When PaUTi (space group P-6m2) is calculated with r²SCAN, the average volume per atom is 19.9 Å³/atom.

When La4Ni5Cu2 (space group P2/m) is calculated with r²SCAN, the ħω_p (r²SCAN) is 2.79 eV, the r2SCAN resistivity of a square wire of width 8 nm at room temperature is 59.8 micro-ohm cm, the electrical resistivity due to phonon scattering at 77 K, calculated with Ziman's formula and the r2SCAN functional is 9.86 micro-ohm cm, the r2SCAN Drude scattering time τ at room temperature is 13.2 fs, the temperature coefficient of the phonon-limited resistivity at room temperature in r2SCAN is 0.345 % per K and the electrical resistivity anisotropy ratio (max/min) is 1.77.

We ran r2SCAN+U on Rh4NbV3O16 (space group P1) and found that its bulk modulus B is 196 GPa.

When Cs2Sr2SbAsO6 (space group P2_1) is calculated with r²SCAN, the crystal density is 4.37 g/cm3, the ΔE vs. competing phases is 45 meV per atom and the cohesive energy of the solid is 4.40 eV per atom.

We ran r2SCAN+rVV10 on α-MoTe2 and found that its calculated Eg^dir is 1.09 eV. In experiments on MoTe2 (P63/mmc), the smallest direct gap is 1.06 eV (spectroscopic ellipsometry).

We ran r2SCAN+rVV10 on PbAs2O6 (space group P-31m) and found that its bulk modulus B is 134 GPa.

When Ga3AsSe2 (space group P3m1) is calculated with r2SCAN+rVV10, the net magnetization is 0.00 Bohr magnetons per atom.

We ran r2SCAN with the coupling to phonons on Zr7N (space group R-3) (spin-orbit: if heavy) and found that its electronic heat capacity coefficient calculated with r2SCAN, after any correction for spin-orbit interaction is 39.57 mJ/(mol K²).

We ran Boltzmann equation in PET-MAD, on a structure that the potential relaxed and DFT didn't on SrCaCdSb2 (space group Cmc21) (temperature: 300) and found that its coherence fraction κC/κL at room temperature (MLIP, BTE) is 13.84 %, its 4ph share of the total scattering rate of heat-carrying phonons at room temperature (phonon BTE with an ML potential) is 8.3 %, its phonon mean free path at 50% cumulative lattice thermal conductivity at room temperature (BTE, machine-learning potential) is 15.4 nm, its κph(300 K) along a from Boltzmann transport with a machine-learned force field is 1.28 W/m·K, its κL along b at room temperature (BTE, MLIP) is 0.75 W/m·K and its lattice contribution to the c-axis thermal conductivity at room temperature from Boltzmann transport theory with a machine learning potential (MLP) is 0.84 W/m·K.

We ran r²SCAN on the (101) face of RuPdAl2 (space group P4/mmm) and found that its γ_surf is 2.29 J m-2.

We ran r²SCAN on PtHfO4 (space group P2/m) and found that its absolute ratio of negative- to positive-Grüneisen mode contributions to thermal expansion at room temperature, calculated with r²SCAN is 16 % and its r2SCAN full-QHA average linear CTE at room temperature is 3.4 ppm/K.

When In3O3(BO3) (space group P6_3/m) is calculated with r²SCAN, the average volume per atom is 12.8 Å³/atom.

When V2Ir2Ge9 (space group Imm2) is calculated with r²SCAN, the crystal density is 7.29 g/cm3, the ΔE vs. competing phases is 28 meV per atom and the cohesive energy of the solid is 4.73 eV per atom.

We ran r²SCAN on the (101) surface of CsDySb2Te5 (space group Pnma) and found that its γ_surf is 0.28 J m-2.

When Y9HgTaMo5O32 (space group P2) is calculated with r²SCAN, the net magnetization is 0.00 Bohr magnetons per atom.

We ran r2SCAN+rVV10 on CuBi (space group Pmma) and found that its net magnetization is 0.00 Bohr magnetons per atom.

We ran r2SCAN+rVV10 on the (211) face of TaWSi4 (space group P4/mmm) and found that its workfunction is 4.62 eV.

We ran Boltzmann equation in r2SCAN on BiTa3S6 (space group R-3c) (temperature: 300) and found that its r2SCAN average phonon linewidth-to-frequency ratio at room temperature is 0.6 % and its fractional contribution of intermode tunnelling to κph at room temperature from the phonon Boltzmann equation in r2SCAN is 1.62 %.

When CoBO3 (space group C2/c) is calculated with r²SCAN, the crystal density is 5.27 g/cm3, the ΔE vs. competing phases is 52 meV per atom and the cohesive energy of the solid is 5.77 eV per atom.

When LiPdH3 (space group R-3c) is calculated with r²SCAN, the average volume per atom is 8.4 Å³/atom.

We ran r2SCAN, for the best-conducting or the mean polarisation on monoclinic TaS3 (space group P2_1/m) and found that its lowest plasmon resonance energy (max-conductivity or avg. polarization) is 0.91 eV.

When Zn12GaAl3Sb8Te10 (space group P1) is calculated with G0W0 with spin-orbit coupling, the calculated band gap is 1.72 eV.

We ran r²SCAN on RhVO4 (space group P4_3) and found that its calculated band gap is 0.61 eV.

When Zr2CO (space group R-3m) (spin-orbit: if heavy) is calculated with linear response in r2SCAN, the electron-phonon coupling strength is 0.47.